Calculated properties

Task: estimate the DFT (r2SCAN) result for a (110)-oriented GaSc$_{3}$C surface (No. 221).
Answer: E$_{vac}$ − E$_{F}$ 2.40 eV

Task: estimate the DFT (r2SCAN) result for a (301)-oriented Al$_{3}$Ag$_{7}$ surface (No. 59).
Answer: E$_{vac}$ − E$_{F}$ 4.44 eV

Q: What does DFT (r2SCAN) give for Ti$_{6}$GaN$_{4}$ (No. 63)?
A: The D$_{calc}$ is 5.52 g/cm3, the E$_{compound}$ − E$_{competing}$ phases is 32 meV atom⁻¹, the crystal binding energy relative to isolated atoms is 6.14 eV/atom and the total DOS at the Fermi energy is 0.47 per eV per atom.

Q: What does HSE06+D3 give for SnS$_{2}$ (No. 137)?
A: The magnetic moment per atom is 0.00 μB per atom.

Q: What does DFT (r2SCAN) give for PdZrSi (No. 62)?
A: The magnetic moment per atom is 0.00 μB per atom.

Task: estimate the DFT (r2SCAN) result for Ir$_{4}$MgB$_{4}$ (No. 86).
Answer: formation energy per atom -0.37 eV/atom

Task: estimate the r2SCAN+U result for Cs2CoSiO4 (I-4).
Answer: volume 17.2 Å3/atom
In the lab, Cs2CoSiO4 (Cmc21) shows a volume of 18.46 Å³/atom (diffraction).

Task: estimate the DFT (r2SCAN) result for Ca7CuPt24O48 (Cmmm).
Answer: D$_{calc}$ 10.21 g/cm3, E$_{compound}$ − E$_{competing}$ phases -1 meV atom⁻¹ and crystal binding energy relative to isolated atoms 4.81 eV/atom

Q: What does DFT (r2SCAN) give for YPt2Si2 (P4/nmm)?
A: The magnetic moment per atom is 0.00 μB per atom.

Q: What does DFT (r2SCAN) give for SnTe3 (P21/m)?
A: The formation energy per atom is -0.08 eV/atom.

Task: estimate the DFT (r2SCAN) result for a (011)-oriented Nb$_{2}$MgO$_{6}$ surface (No. 60) (remark: perhaps lowered by a distortion).
Answer: E$_{surf}$ 1.11 J/m^2

Task: estimate the DFT (r2SCAN) result for Pd$_{8}$C (No. 225).
Answer: D$_{calc}$ 11.23 g/cm3, crystal binding energy relative to isolated atoms 4.43 eV/atom and total DOS at the Fermi energy 0.613 per eV per atom